Simulation summary

AM05 gives rock-salt BaSe (space group Fm-3m) a cell volume per atom of 35.9 Å^3/atom. Experiment gives it a volume of 35.94 Å³/atom (diffraction).

DFT-PBE gives KLaSn2O6 (space group P4/mmm) a cell volume per atom of 13.9 Å^3/atom.

MACE-MPA-0 (machine-learned potential) gives NbTaLi$_2$O$_6$ (space group R-3) (uniaxial [11-20] strain of -1.5%) a cell volume per atom of 10.9 Å^3/atom.

PBE+U predicts that AlCo$_3$Li$_4$O$_8$ (space group R-3m) has a cell volume per atom of 8.2 Å^3/atom.

DFT (r2SCAN) predicts that ordered Sc$_{0.5}$Al$_{0.5}$N (space group Cm) (uniaxial [001] strain of +3%) has a cell volume per atom of 12.3 Å^3/atom.

DFT-PBE predicts that AgGaTe$_2$ (space group P-42$_1$m) has a cell volume per atom of 27.0 Å^3/atom. When AgGaTe2 (I-42d) is measured, the volume is 29.51 Å³/atom (diffraction).

DFT-PBEsol gives HfBa$_2$O$_4$ (space group I4/mmm) (P = 12 GPa) a cell volume per atom of 15.3 Å^3/atom.

DFT-PBE gives zirconium molybdate (space group C2/c) (+1.5% biaxial strain parallel to (010)) a cell volume per atom of 13.6 Å^3/atom. Experiment gives unstrained ZrMo2O8 (C2/c) a volume of 13.00 Å³/atom (diffraction).

DFT (r2SCAN) predicts that CoH (space group Fm-3m) has a cell volume per atom of 6.3 Å^3/atom.

DFT-PBE predicts that AuSn8Sb (space group C222) has a cell volume per atom of 28.3 Å^3/atom.

DFT-PBEsol predicts that ordered Ge$_{2.5}$Si$_{0.5}$N$_4$ (space group R-3m) has a cell volume per atom of 9.7 Å^3/atom.

MACE-MPA-0 (machine-learned potential) predicts that ZrSrO$_2$S (space group P4/mmm) has a cell volume per atom of 18.1 Å^3/atom.

DFT (LDA) gives Ag$_3$Ti (space group Pm-3m) a cell volume per atom of 16.4 Å^3/atom.

DFT (LDA) predicts that rhombohedral potassium niobium oxide (space group R3m) (-1% biaxial strain parallel to (0001)) has a cell volume per atom of 12.3 Å^3/atom. As measured, unstrained KNbO3 (P4mm) has a volume of 12.98 Å³/atom (diffraction).

DFT-PBE gives Al$_8$Cu$_4$Lu (space group I4/mmm) a cell volume per atom of 15.2 Å^3/atom.

SevenNet-l3i5 (machine-learned potential) predicts that LuGe$_2$ (space group Cmmm) (-2% biaxial strain parallel to (100)) (remark: doubtful: it relaxed to a cell whose proportions differ from the given one's by over 8%) has a cell volume per atom of 19.9 Å^3/atom.

DFT-PBE gives Hg2Zn2S3Se (space group P3m1) a cell volume per atom of 24.3 Å^3/atom.

DFT-PBEsol predicts that SnCuIn$_2$ (space group C2/m) has a cell volume per atom of 21.8 Å^3/atom.

GFN1-xTB (tight binding) predicts that ordered Al$_{0.5}$Ga$_{1.5}$O$_3$ (space group R3) (+1% biaxial strain parallel to (0001)) has a cell volume per atom of 10.5 Å^3/atom.

RPBE predicts that beryllia (space group F-43m) has a cell volume per atom of 7.3 Å^3/atom. Measurements on BeO (P63mc) find a volume of 6.90 Å³/atom (diffraction).

PET-MAD-S 1.6 (machine-learned potential) gives ordered W$_{0.75}$Mo$_{0.25}$O$_3$ (space group P4/mmm) a cell volume per atom of 13.7 Å^3/atom.

MACE-MPA-0 (machine-learned potential) gives potassium iron trifluoride (space group I4/mcm) a cell volume per atom of 15.0 Å^3/atom. Experiment gives KFeF3 (Pm-3m) a volume of 13.98 Å³/atom (diffraction).

PET-OMat-S (machine-learned potential) gives Be$_2$Li$_2$CTe (space group P4mm) (remark: doubtful: it relaxed to a cell whose proportions differ from the given one's by over 8%) a cell volume per atom of 12.8 Å^3/atom.

MACE-MPA-0 (machine-learned potential) predicts that MgSiO3 (space group R3c) has a cell volume per atom of 8.7 Å^3/atom. Measurements on MgSiO3 (Pbca) find a volume of 10.42 Å³/atom (diffraction).

DFT-PBE predicts that tin(II) fluoride (space group P4$_1$2$_1$2) (+1% biaxial strain parallel to (110)) has a cell volume per atom of 20.4 Å^3/atom. As measured, unstrained SnF2 (P212121) has a volume of 18.11 Å³/atom (diffraction).

rev-vdW-DF2 predicts that molybdenum sulfide selenide (space group P-3m1) has a cell volume per atom of 19.1 Å^3/atom.

DFT-PBEsol predicts that NaLiFe2F6 (space group Amm2) (+1% uniaxial strain along [100]) has a cell volume per atom of 10.7 Å^3/atom.

DFT-PBE predicts that VZr$_2$TiN$_4$ (space group P4mm) has a cell volume per atom of 10.9 Å^3/atom.

PET-OMAD-S (machine-learned potential) predicts that SiSn (space group Pmma) has a cell volume per atom of 26.6 Å^3/atom.

SevenNet-0+D3(BJ) (machine-learned potential) predicts that ordered SnS$_{0.6}$Se$_{1.4}$ (space group P3m1) (-3% biaxial strain parallel to (0001)) has a cell volume per atom of 23.5 Å^3/atom.

DFT-PBEsol gives tantalum monocarbide (space group P6$_3$/mmc) a cell volume per atom of 12.9 Å^3/atom. In the lab, TaC (Fm-3m) shows a volume of 11.04 Å³/atom (diffraction).

MACE-MPA-0 (machine-learned potential) predicts that PtCo3Si4 (space group Amm2) (+1% biaxial strain in the (010) plane) has a cell volume per atom of 12.0 Å^3/atom.